Zr9Ni2P4 (P4/mbm): calculated and measured properties

### Lattice constant a
| source | value | notes |
|---|---|---|
| GGA-PBE | 12.07 Å | calculated |
| experiment | 12.086 Å | 296 K, diffraction |

### Lattice constant c
| source | value | notes |
|---|---|---|
| GGA-PBE | 3.677 Å | calculated |
| experiment | 3.643 Å | 296 K, diffraction |

### Volume
| source | value | notes |
|---|---|---|
| r²SCAN | 17.86 Å³/atom | calculated |
| GGA-PBE | 17.87 Å³/atom | calculated |
| experiment | 17.74 Å³/atom | 296 K, diffraction |